Calculated properties

HSE06 gives a nanosheet of palladium(II) selenite (PdSeO3) in C2/m (2 layers thick) a calculated band gap of 2.15 eV. Experimentally, PdSeO3 (P21/m) has an optical gap of 2.71 eV (nanostructure, 2 layers, UV-vis absorption).
HSE06 predicts that a (100) slab of YbCuSb2 in P4/nmm (12.9 Å thick layer) has a calculated band gap of 0.00 eV.